In experiments on SnO2 (P42/mnm), the band gap is 3.7 eV (n-type). With HSE06, we obtain for the (0001) surface plane of tin dioxide (SnO2) (P3121, No. 152) (6.3 Å film) a theoretical VBM–CBM gap of 2.93 eV. When bulk AlAs (zincblende, F-43m) is measured, the band gap is 2.13 eV (300 K). With HSE06@PBE, we obtain for zinc-blende aluminum arsenide (110) (6.1 Å film) a theoretical VBM–CBM gap of 0.98 eV. With AM05, we obtain for a neutral N vacancy (next to 1 Ge and 2 Si) in GeSi5N8 (I-4) (28-atom cell) a theoretical largest energy gap near the Fermi level of 1.338 eV and a theoretical energy of the lowest unoccupied state relative to the highest occupied state of 0.038 eV. With PBE, we obtain for Zn substituting for Al in MgScAlO4 (R3m) (1 in 4) a substitutional energy of 5.50 eV. In the lab, MoTe2 (1T' (monoclinic), P21/m) shows a work function of 4.5 eV (film, UPS). Calculations on a 2D slab of 1T'-molybdenum ditelluride (2 layers) with LDA yield a work function φ of 4.70 eV. Calculations on a neutral selenium interstitial (Se(i)) in tungsten diselenide (WSe2) (P63/mmc, No. 194) (under -1.2% of biaxial strain in the (0001) plane, 24-atom cell) with PBE+D3(BJ) yield a theoretical energy of the lowest unoccupied state relative to the highest occupied state of 0.000 eV. Calculations on CuPt-ordered GaAlAs2 (11-20) (R3m, No. 160) (4.0 Å film) with r2SCAN yield a theoretical minimum vertical band gap of 2.268 eV. With PBE, we obtain for Na2In3SnPb2 (Pmmm, No. 47) a ΔHf of -0.10 eV/atom. With PBEsol, we obtain for the (100) surface of InBiGaAlSb4 (I-4) (6.4 Å film) an E_vac − E_CBM of 4.15 eV. With HSE06@PBE, we obtain for KNa2AuO2 (Pnnm, No. 58) a theoretical VBM–CBM gap of 3.52 eV. With PBEsol, we obtain for SrAl2Si2 (10-11) (P-3m1, No. 164) (13.1 Å film) (remark: doubtful: it includes the strain energy of another functional's geometry) a surface energy of 0.98 J/m^2. Calculations on LiNbO3-type lithium tantalate (11-20) (7.7 Å film) with SevenNet-l3i5 (machine-learned potential) yield a surface energy of 1.21 J/m^2. Calculations on the (110) surface of L10 NiPt (P4/mmm) (13.3 Å film) with PBEsol yield a work function φ of 5.43 eV. With r2SCAN, we obtain for PdNiSi2 (010) (Pmmn, No. 59) (4.9 Å film) a theoretical VBM–CBM gap of 0.00 eV. In the lab, Si0.5Ge0.5 (alloy, amorphous) shows an optical gap of 1.43 eV (film, hydrogenated a-Si,Ge:H, about 50 at.% Ge, magnetron sputtered, Tauc plot). With PBEsol0, we obtain for neutral germanium on the silicon site (GeSi) (next to 4 Si) in SiGe (P-3m1, No. 164) (under -1.2% of biaxial strain in the (0001) plane, 32-atom cell) a theoretical largest energy gap near the Fermi level of 1.342 eV and a theoretical energy of the lowest unoccupied state relative to the highest occupied state of 1.342 eV. As measured, bulk ZrO2 (tetragonal, P42/nmc) has a band gap of 5.8 eV. With HSE06@PBE, we obtain for the (100) surface of ZrO2 (P42/nmc) (10.8 Å film) a theoretical VBM–CBM gap of 5.37 eV. With MACE-MPA-0 (machine-learned potential), we obtain for TiIn3O6 (R3, No. 146) a volume of 12.6 Å³ per atom. Calculations on niobium-site gallium (GaNb) in NbSiC2 (P63mc, No. 186) (1 in 8) with LDA yield a substitutional energy of 0.40 eV. Calculations on a (001) film of KF (about 14 Å thick) with LDA yield an E_vac − E_CBM of 1.07 eV. Calculations on tin-site indium (InSn) (site 2 of 2) in Sn2SiGe3 (P3m1, No. 156) (5.56% In) with LDA yield an average DOS within approximately ±0.4 eV of the Fermi level of 0.095 states/eV per atom. With AM05, we obtain for tungsten-site tantalum (TaW) in hexagonal tungsten mononitride (P-6m2, No. 187) (1 in 18) an average DOS within approximately ±0.4 eV of the Fermi level of 0.511 states/eV per atom. With PBEsol, we obtain for BaSr3Zr2O8 (Amm2) (remark: doubtful: the cell and its end members may not have kept one structure) a ΔH_mix relative to Sr2ZrO4 (I4/mmm) and Ba2ZrO4 (I4/mmm) of 6.550 meV per atom. With PBE+D3(BJ), we obtain for a 2D slab of MoSeTe (Pm, No. 6) (2 layers) an energy of cleavage of 0.55 J/m^2. Calculations on tellurium-site arsenic (AsTe) (3-fold site) in ReSnS2Te2 (Imm2, No. 44) (25% As) with PBE yield an average DOS within approximately ±0.4 eV of the Fermi level of 0.376 states/eV per atom. When bulk LaIrSi3 (I4mm) is measured, the band gap is 0 eV (a metal, no gap). Calculations on LaIrSi3 (100) (I4mm, No. 107) (8.5 Å film) with r2SCAN+rVV10 yield a theoretical VBM–CBM gap of 0.00 eV. As measured, Mg2As2O7 (C2/m) has a = 6.567, b = 8.524, c = 4.739 Å (X-ray diffraction, on the paper's own axes) and a density of 3.982 g/cm³ (thortveitite type, directly measured density). Calculations on thortveitite-type Mg2As2O7 (C2/m) with PBE yield a cell length a of 6.614 Å, a b lattice parameter of 8.675 Å, a c lattice constant of 4.842 Å, a crystal density of 3.813 g/cc, an average distance from each atom to its closest neighbor of 1.777 Å and a β (conventional cell) of 103.3 deg. Calculations on neutral hafnium on the manganese site (HfMn) in MnHfO3 (R3c, No. 161) (40-atom cell, from the pure elements) with LDA (remark: doubtful) yield an energy of formation of -2.22 eV. With MACE-MPA-0 (machine-learned potential), we obtain for RuIrO4 (100) (P-421m, No. 113) (6.7 Å film) a surface energy of 1.58 J/m^2. Calculations on SnHfGeSiO8 (Pm) with PBEsol yield a crystal density of 6.982 g/cc, an average distance from each atom to its closest neighbor of 1.902 Å, a cell length a of 4.521 Å, a b lattice parameter of 3.015 Å, a c lattice constant of 9.178 Å and a β (conventional cell) of 90.43 deg. Calculations on a neutral Ni vacancy (site 1 of 2) in Ti6Ni7Ga16 (Fm-3m) (29-atom cell) with PBEsol yield an average DOS within approximately ±0.4 eV of the Fermi level of 0.499 states/eV per atom. With MACE-MPA-0 (machine-learned potential), we obtain for iron palladium (FePd) (R-3m, No. 166) a Hill-averaged shear modulus GH of 64.11 GPa, a Hill-averaged Young's modulus of 170.1 GPa, an elastic stiffness coefficient c11 of 271.0 GPa, an elastic stiffness coefficient c12 of 120.7 GPa, an elastic stiffness coefficient c13 of 91.56 GPa and an elastic stiffness coefficient c33 of 323.3 GPa. In the lab, FeTe (P4/nmm) shows an ordered moment of 2.3 μB (for Fe, approximate). Calculations on tetragonal iron(II) telluride (P4/nmm, No. 129) with rev-vdW-DF2 yield an average DOS within approximately ±0.2 eV of the Fermi level of 0.711 states/eV per atom, a ⟨vF⟩ of 2.895 10⁵ m/s, a spin polarisation in the vicinity of the Fermi level of 14.44 % and a highest spin magnetic moment among all atomic sites of 1.972 μ_B.